We ran r²SCAN on Sr2OCl2 (space group Cmmm, No. 65) and found that its formation energy is -2.75 eV per atom.
When MgCu2 (space group I4/mmm) is calculated with PET-OMat-S (machine-learned potential), the formation energy is -0.06 eV per atom. In the lab, MgCu2 (Fd-3m) shows a formation enthalpy of -33.55 kJ/mol (298 K).
We ran LDA on CoAl2 (space group P4/mmm, No. 123) and found that its formation energy is -0.48 eV per atom.
When wurtzite GaP (space group P63mc) is calculated with r²SCAN (remark: doubtful: it includes the strain energy of another functional's geometry), the formation energy is -0.51 eV per atom. Experiment gives GaP (sphalerite, F-43m) a formation enthalpy of -24.8 kcal/mol (298 K, from cell with red phosphorus, emf).
We ran r²SCAN on HgPbSeTe (space group P3m1, No. 156) (remark: doubtful: it includes the strain energy of another functional's geometry) and found that its formation energy is -0.26 eV per atom.
We ran MACE-MPA-0 (machine-learned potential) on NiPtLaSi2 (space group I4mm, No. 107) and found that its formation energy is -0.88 eV per atom.
We ran LDA on L10 AuCu (space group P4/mmm) (remark: doubtful: it includes the strain energy of another functional's geometry) and found that its formation energy is -0.01 eV per atom. In the lab, AuCu (P4/mmm) shows a formation enthalpy of -18 kJ/mol (at 320 K, by liquid tin solution calorimetry).
We ran AM05 on ZnPdPt3Co3 (space group P4mm, No. 99) (remark: doubtful: it includes the strain energy of another functional's geometry) and found that its formation energy is -0.16 eV per atom.
When ZnPb3Se4 (space group R-3m, No. 166) is calculated with LAK (remark: doubtful: it includes the strain energy of another functional's geometry), the formation energy is -0.60 eV per atom.
When AlGa2In3As6 (space group Cm, No. 8) is calculated with SCAN (remark: doubtful: it includes the strain energy of another functional's geometry), the formation energy is -0.36 eV per atom.
We ran GGA-PBEsol on AgW6 (space group Fmmm, No. 69) and found that its formation energy is 0.18 eV per atom.
When Au2SbCl (space group R3m) is calculated with GGA-PBE, the formation energy is 0.05 eV per atom.
When cubic strontium hafnate is calculated with LAK, the formation energy is -3.74 eV per atom. When SrHfO3 (Pnma) is measured, the formation enthalpy is -426.26 kcal/mol (298 K).
We ran LDA on HfW2N3 (space group P-3m1) (remark: doubtful: it includes the strain energy of another functional's geometry) and found that its formation energy is -0.88 eV per atom.
We ran GGA-PBE on Ru2CsO6 (space group Fd-3m, No. 227) (remark: doubtful: it includes the strain energy of another functional's geometry) and found that its formation energy is -1.08 eV per atom.
When In2BAlN4 (space group Pm) is calculated with PET-OMat-S (machine-learned potential), the formation energy is -0.22 eV per atom.
When NbBiBa2O6 (space group Pmm2, No. 25) is calculated with GGA-PBEsol, the formation energy is -2.49 eV per atom.
When TiTa5C2N4 (space group Cm, No. 8) is calculated with r²SCAN (remark: doubtful: it includes the strain energy of another functional's geometry), the formation energy is -1.06 eV per atom.
When TaNbRu2 (space group P4/mmm) is calculated with GGA-PBE (remark: doubtful: it includes the strain energy of another functional's geometry), the formation energy is -0.28 eV per atom.
We ran PET-OMat-S (machine-learned potential) on SnZnTi4C2 (space group P-6m2, No. 187) and found that its formation energy is -0.67 eV per atom.
We ran GGA-PBEsol on SrMnPt (space group Imma) (remark: not the ground state) and found that its formation energy is -0.25 eV per atom.
We ran MACE-MPA-0 (machine-learned potential) on SrMnSn2 (space group I4/mmm) (remark: not the ground state) and found that its formation energy is -0.19 eV per atom.
We ran WC on cadmium pyrotantalate (Cd2Ta2O7) (space group Fd-3m, No. 227) and found that its formation energy is -2.39 eV per atom.
We ran PET-OMat-S (machine-learned potential) on Li2InSb (space group P4/mmm) and found that its formation energy is -0.33 eV per atom.
When Nb4AsP3 (space group C2, No. 5) is calculated with GGA-PBEsol, the formation energy is -1.02 eV per atom.
We ran GGA-PBEsol on SbNbO4 (space group Cmmm, No. 65) and found that its formation energy is -2.05 eV per atom.
We ran optB88-vdW on Zn5La (space group P6/mmm, No. 191) (remark: doubtful: it includes the strain energy of another functional's geometry) and found that its formation energy is -0.31 eV per atom. Experimentally, it has a formation enthalpy of -188 kJ/mol (give or take 0.039, at 298 K, by solution calorimetry in tin).
When Sn2SrPbO6 (space group P-6m2, No. 187) is calculated with BLYP (remark: doubtful: it includes the strain energy of another functional's geometry), the formation energy is -1.45 eV per atom.
When SnCdO2 (space group P4mm, No. 99) is calculated with rSCAN (remark: doubtful: it includes the strain energy of another functional's geometry), the formation energy is -1.15 eV per atom.
We ran LAK on Al2In4P3Sb3 (space group Cm, No. 8) (remark: doubtful: it includes the strain energy of another functional's geometry) and found that its formation energy is -0.30 eV per atom.
When TaYO2S2 (space group R-3m, No. 166) is calculated with SevenNet-0 (machine-learned potential), the formation energy is -1.96 eV per atom.
We ran GGA-PBE on TaNbN2 (space group P3m1) (remark: doubtful: it includes the strain energy of another functional's geometry) and found that its formation energy is -0.75 eV per atom.